HSE predicts that monoclinic wolframite-type CuWO4 (remark: not the ground state) has a volume per atom of 11.0 Å³ per atom. Experiment gives CuWO4 (P-1) a volume of 11.02 Å³/atom (diffraction).

PET-OMAD-S (machine-learned potential) predicts that Ta2MoO8 in Cmmm has a volume per atom of 13.7 Å³ per atom.

GGA-PBEsol gives TaW3Mo4Ru4Pt4 in Immm (-1.5% biaxial strain in the (001) plane) a volume per atom of 14.5 Å³ per atom.

PET-OMAD-S (machine-learned potential) predicts that MoCu in Pnma has a volume per atom of 13.4 Å³ per atom.

r²SCAN predicts that TaPt2Ni in I-4m2 has a volume per atom of 14.5 Å³ per atom.

r²SCAN predicts that Pt3Si4 in C2/m has a volume per atom of 16.0 Å³ per atom.

GGA-PBEsol gives V2MoSn in Ama2 a volume per atom of 15.2 Å³ per atom.

HSE predicts that scheelite-type YVO4 in I41/a (at 3 GPa) has a volume per atom of 11.5 Å³ per atom. When YVO4 (I41/amd) at ambient pressure is measured, the volume is 13.28 Å³/atom (diffraction).

BEEF-vdW gives HP1-SiS2 (-2.4% uniaxial strain along [001]) a volume per atom of 25.0 Å³ per atom. Experiment gives unstrained SiS2 (I-42d) a volume of 21.34 Å³/atom (diffraction).

GFN1-xTB (tight binding) predicts that ZrSi3C4 in Amm2 has a volume per atom of 12.5 Å³ per atom.

GGA-PBEsol predicts that MoFe3B4 in Cm has a volume per atom of 8.5 Å³ per atom.

GGA-PBEsol gives Nb2Mn3Al in Cmmm a volume per atom of 13.3 Å³ per atom.

HSE06+D3 gives Cl in Cmce a volume per atom of 31.5 Å³ per atom. Experimentally, it has a volume of 28.86 Å³/atom (113 K, diffraction).

EAM (force field) gives WFeNi6 in P4/mmm a volume per atom of 11.4 Å³ per atom.

GGA-PBEsol gives Ti2VAu in P4/mmm a volume per atom of 15.4 Å³ per atom.

PET-OMAD-S (machine-learned potential) predicts that Nb2GaC MAX phase in P63/mmc (-0.5% uniaxial strain along [0001]) has a volume per atom of 14.2 Å³ per atom.